## VPt5 (P4/mmm)
PET-OMat-S (machine-learned potential) results
compression modulus: 230 GPa

## Ta4ReWMnV (Pmm2)
PET-OMat-S (machine-learned potential) results
minimum optical phonon frequency ω_min at the Γ point (imaginary modes negative): 58.29 cm^-1

## UAu₂Si₂ (I4/mmm)
HISS results
calculated energy band gap: 0.0 eV
measured: band gap = 0 eV (a metal, no gap)

## CaPb₂SnTe₃S (Pm)
SCAN results
electron effective mass m*: 0.28 mₑ

## Cd₂AuZn₃ (R-3m)
vdW-DF results
DOS near EF (about ±0.2 eV): 0.251 states/eV per atom

## TaAl₂ (P6₄22)
DFT (r2SCAN) results
E_f: -0.1 eV per atom

## Zn₃InBiSe₆ (R3)
DFT (r2SCAN) results
mean atomic volume: 27 Å3/atom

## MgCd₃Se₂Te₂ (P3m1)
PET-OMat-S (machine-learned potential) results
minimum optical phonon frequency ω_min at the Γ point (imaginary modes negative): 26.66 cm^-1

## HgZnSSe (R3m), biaxial ε∥ = -1.5%, (0001) plane
Stillinger-Weber (force field) results
mean atomic volume: 23 Å3/atom

## Pd₂CuIn (P4/mmm)
MS1 results
calculated energy band gap: 0.0 eV

## Rh₂Pt₇ (Fmmm), constrained to the Co₂Pt₇ lattice
hybrid DFT (HSE06) results
DOS near EF (about ±0.2 eV): 1.388 states/eV per atom

## MnCo4Te6 (R-3), -2% biaxial strain in the (0001) plane
PET-OMat-S (machine-learned potential) results
remark: not the ground state
mean atomic volume: 19 Å3/atom

## tristrontium dibismuthide (R-3c)
PET-MAD-S 1.6 (machine-learned potential) results
mean atomic volume: 46 Å3/atom

## TiNiCu₄Al₂ (Pmmm), biaxial ε∥ = +1%, (010) plane
DFT (r2SCAN) results
length of lattice vector a: 3.498 angstrom
unit cell dimension b: 5.276 angstrom
lattice parameter c: 5.559 angstrom
calculated density: 6.712 g cm⁻³
average nearest-neighbor distance: 2.576 angstrom
minimum first-shell distance around Cu: 2.557 angstrom

## Ag₃Co₅ (Pmm2)
DFT (r2SCAN) results
calculated energy band gap: 0.0 eV

## HfZr₃O₈ (P1)
MACE-MPA-0 (machine-learned potential) results
remark: without LO-TO splitting
highest phonon wavenumber at q = 0 (without LO–TO splitting): 674 cm^-1

## GaBiN (R-3m)
SevenNet-0 (machine-learned potential) results
remark: doubtful: it includes the strain energy of another functional's geometry
E_f: 0.0 eV per atom

## wurtzite magnesium telluride, -4.5% [11-20] uniaxial strain
HSE06+BSE results
refractive index n at 589 nm with electron-hole interaction: 2.779

## Pb₂SnZnTe₄ (R-3m)
DFT (PBEsol) results
DOS near EF (about ±0.2 eV): 0.091 states/eV per atom

## Ti₆RuTeSe (P-6)
DFT (r2SCAN) results
length of lattice vector a: 7.193 angstrom
lattice parameter c: 3.400 angstrom
calculated density: 6.484 g cm⁻³
average nearest-neighbor distance: 2.599 angstrom

## Cd₂Pb₈Se₃STe₆ (Pm)
DFT (r2SCAN) results
remark: doubtful: the cells may differ in a second way, such as a distortion that only some of them made, so their differences needn't come from the stated change
electron effective mass m*: 0.64 mₑ

## MoCo₅ (Cmmm)
PET-OMat-S (machine-learned potential) results
mean atomic volume: 11 Å3/atom

## Sr₂IrPtGa₄ (Amm2), biaxial ε∥ = +0.75%, (001) plane
DFT (PBEsol) results
DOS near EF (about ±0.2 eV): 0.437 states/eV per atom
energy relative to the unstrained structure: 0.982 meV/atom
direction-averaged in-plane stress σip (positive for tension): 1.170 GPa

## CsAcS2 (P63/mmc)
DFT (r2SCAN) results
electron effective mass m*: 0.58 mₑ

## Ba₄GeTeIBr (Imma), ordered, space group Imma, 100% unlike pairs
SevenNet-l3i5 (machine-learned potential) results
polycrystalline shear modulus in the Voigt-Reuss-Hill approximation: 9.51 GPa
isotropic Young's modulus in the Voigt–Reuss–Hill (VRH) scheme: 24.89 GPa
highest zone-center phonon frequency of the computed cell: 109.1 cm^-1
energy relative to the P2/m ordering: -4.404 meV/atom
Hill-averaged Poisson ratio: 0.309
isotropic aggregate VP: 2.750 km s⁻¹

## Ti₄BC (Imma), external pressure of 4 GPa
DFT (r2SCAN) results
d_max from Ti to its first coordination shell: 2.159 angstrom
volumetric change: -2.907 %

## GaAuTe₂ (R-3m)
HISS results
calculated energy band gap: 0.0 eV

## SrGaAlSe₄ (P4/nbm)
MACE-MPA-0 (machine-learned potential) results
E_f: -1.2 eV per atom

## 1T-NbS2 (P-3m1), at 1.5 GPa
r²SCAN+rVV10+SOC results
DOS near EF (about ±0.2 eV): 0.591 states/eV per atom
⟨vF⟩: 4.572 10⁵ m/s

## tungsten triselenide (Pm-3m)
optB88-vdW results
calculated energy band gap: 0.0 eV

## RuIr8 (I4/mmm), -1.5% uniaxial strain along [100]
DFT (r2SCAN) results
mean atomic volume: 14 Å3/atom

## Sc₄AuCu₂Ga (R-3m)
vdW-DF results
DOS near EF (about ±0.2 eV): 0.795 states/eV per atom